Calculated properties

According to r2SCAN, AuCuInRh (Pmmm) has a field gradient Vzz (Au) of 22.5 ×10²¹ V/m², a field gradient's asymmetry (Au) of 0.41, a quadrupole coupling size (Au) of 298 MHz and a highest NQR line (Au) of 153 MHz. At the r2SCAN level, Ca2Cu3Ga4Ir (P-4m2) shows a field gradient Vzz (Ir) of -4.96 ×10²¹ V/m² and a field gradient's asymmetry (Ir) of 0.00. At the r2SCAN level, CaGe2Ir2 (I4/mmm) shows a field gradient Vzz (Ir) of 3.82 ×10²¹ V/m² and a field gradient's asymmetry (Ir) of 0.00. At the HSE06 with spin–orbit coupling level, conduction electrons in double perovskite La2LiO6Ta shows a Seebeck coefficient at 900 K (doping 1e+18 per cm³) of -753 μV/K, a Seebeck coefficient at 900 K (doping 1e+19 per cm³) of -555 μV/K, a Seebeck coefficient at 900 K (doping 1e+20 per cm³) of -358 μV/K and a Seebeck coefficient at 900 K (doping 1e+21 per cm³) of -169 μV/K. At the r2SCAN level, the 193Ir Mössbauer spectrum of Lu5Ir2 (C2/c) shows a quadrupole splitting (Ir) of 2.91 mm/s, a field gradient Vzz (Ir) of 17.8 ×10²¹ V/m² and a field gradient's asymmetry (Ir) of 0.59. According to r2SCAN, Ca3Ge3O12Rh2 garnet (300 K) has a lattice thermal conductivity of 8.5 W/(m K), an isotopically pure lattice thermal conductivity of 8.5 W/(m K), a lattice thermal conductivity in 100 nm grains of 5.2 W/(m K), a lattice thermal diffusivity of 3.3 mm²/s, an isochoric heat capacity of 2.61 MJ/(m³ K) and a heat capacity weighted anharmonic linewidth percent of frequency of 1.1. At the r2SCAN+U level, AgEuSb (P63/mmc) shows a Curie Weiss temperature of -8.5 K. At the r2SCAN level, CuNbPtRh (I-4m2) shows a field gradient Vzz (Rh) of 1.45 ×10²¹ V/m². At the r2SCAN level, AgBS2 (R3c) (300 K) shows a four phonon percent of heat carrying phonons scattering of 21 and a tunnelling percent of conductivity of 37. According to HSE06 with spin–orbit coupling, p-type carriers in Ga2Mg2S5 (P-3m1) has a highest power factor over relaxation time (300 K) of 9.8 ×10¹⁰ W/(m K² s), a highest power factor over relaxation time (600 K) of 21 ×10¹⁰ W/(m K² s) and a highest power factor over relaxation time (900 K) of 32 ×10¹⁰ W/(m K² s). According to r2SCAN, the 193Ir Mössbauer spectrum of LaIr3Ga2 (P6/mmm) has a quadrupole splitting (Ir) of -2.77 mm/s, a field gradient Vzz (Ir) of -16.0 ×10²¹ V/m² and a field gradient's asymmetry (Ir) of 0.87. At the r2SCAN level, Ba4Pd2Zn3 (C2/m) shows a resistivity times mean free path along worst axis of 59.1 ×10⁻¹⁶ Ω m². At the r2SCAN+rVV10 with HSE06 band edges level, O on the Te site (O_Te) in 2H-MoTe2 (growth conditions giving the lowest defect formation energy) shows a formation energy with Fermi level at valence band top (charge 0) of 1.17 eV. According to r2SCAN+rVV10, Br6IrPd (C2/m) has a sizes of spin moments (with spin-orbit coupling, Ir) of 0.02 μB. At the r2SCAN level, WNiIr2 (I4/mmm) shows a field gradient Vzz (Ir) of 3.51 ×10²¹ V/m², a field gradient's asymmetry (Ir) of 0.00, a quadrupole coupling size (Ir) of 69.2 MHz and a highest NQR line (Ir) of 34.6 MHz. At the r2SCAN with HSE06 band edges level, Mg on the Tm site (Mg_Tm) in perovskite LaO3Tm (growth conditions giving the lowest defect formation energy) shows a formation energy with Fermi level in mid gap of -0.49 eV. At the r2SCAN with spin–orbit coupling level, FeNi2Rh (I4/mmm) shows an orbital moments (spins along c, Fe) of 0.053 μB, an orbital moments (spins along c, Rh) of 0.058 μB, an orbital moments (spins along a, Fe) of 0.058 μB and an orbital moments (spins along a, Rh) of 0.061 μB. According to r2SCAN, A15 AuNb3 has a lowest plasmon of 13.66 eV. According to HSE06 with spin–orbit coupling, Al0.5Ga0.5As0.3125P0.6875/In0.3125Al0.5Ga0.1875P on GaAs(001) has an electron barrier from the first layer into the second of 0.080 eV. According to r2SCAN, AuSiSr (P213) has a quadrupole coupling size (Au) of 473 MHz, a highest NQR line (Au) of 237 MHz, a field gradient Vzz (Si) of -0.07 ×10²¹ V/m² and a field gradient's asymmetry (Si) of 0.00. According to r2SCAN, ZrFe (Pm-3m) has a mean spins by Hirshfeld partitioning (Fe) of 1.39 μB. At the MS2 level, Ba2InTe5Y (Cmc21) shows a calculated least direct gap of 0.96 eV. When it is measured, the band gap is 1.36 eV (powder, diffuse reflectance). According to HSE06, C8H10FeO4 (P-1) has a calculated least direct gap of 3.02 eV. At the PBE level, Rb (Im-3m) (remark: from a calculation that gave no moduli) shows an elastic constant C11 of 3.1 GPa, an elastic constant C12 of 2.6 GPa, an elastic constant C13 of 2.6 GPa, an elastic constant C33 of 3.1 GPa, an elastic constant C44 of 2.0 GPa and an elastic constant C66 of 2.0 GPa. Experiment gives Rb (Im-3m) a C11 of 2.96 GPa (bcc), a C12 of 2.5 GPa (cubic, single crystal, 170 K) and a C44 of 1.71 GPa (cubic, single crystal, 170 K). According to r2SCAN, IrMg2P (Amm2) has a field gradient Vzz (Ir) of -16.9 ×10²¹ V/m², a field gradient's asymmetry (Ir) of 0.59, a quadrupole coupling size (Ir) of 333 MHz and a highest NQR line (Ir) of 176 MHz. At the r2SCAN+rVV10 level, I4LiPu (P2/m) shows an energy above hull of 20 meV/atom. According to r2SCAN+rVV10, 197Au Mössbauer spectroscopy of Au2I8KU (P-1) has a quadrupole splitting (Au) of -3.11 mm/s, a field gradient Vzz (Au) of -27.2 ×10²¹ V/m² and a field gradient's asymmetry (Au) of 0.69. According to r2SCAN with spin–orbit coupling, Bi2Sn3Se6 (R-3m) (remark: The undoped crystal's own electrons and holes change the coefficient by 10 μV/K or more up to 10¹⁹ per cm³ at 300 K, up to 10²⁰ at 600 K and up to 10²⁰ at 900 K, and the second set's often at heavier doping and lower temperature too. Those values hang on the overlap, and on giving electrons and holes the same relaxation time. r2SCAN can close a real gap. HSE06 gives these bands a gap of 0.06 eV) has a undoped conductivity over relaxation time (c, 300 K) of 2.9 ×10¹⁸ per Ω m s, a undoped conductivity over relaxation time (c, 600 K) of 4.9 ×10¹⁸ per Ω m s and a undoped conductivity over relaxation time (c, 900 K) of 5.9 ×10¹⁸ per Ω m s. According to r2SCAN, CrMoP (Pnma) has a Neel temperature of 454 K, a mean field temperature of 606 K, a Curie Weiss temperature of 139 K, a magnon bandwidth of 256 meV, a fastest magnon speed of 44 km/s and a slowest magnon speed of 24 km/s. According to r2SCAN, As2AuPu (P4/nmm) has a band centre from the Fermi level (filled shells, As 4s) of -10.79 eV, an electrons per atom (filled shells, As 4p) of 3.4 and a band centre from the Fermi level (filled shells, As 4p) of -2.93 eV. At the r2SCAN level, FeIrRh (I4mm) shows a quadrupole coupling size (Ir) of 78.3 MHz and a highest NQR line (Ir) of 39.7 MHz. According to r2SCAN+U, EuIr2 (Fd-3m) has a Curie temperature of 291 K, a mean field temperature of 315 K and a Curie Weiss temperature of 315 K.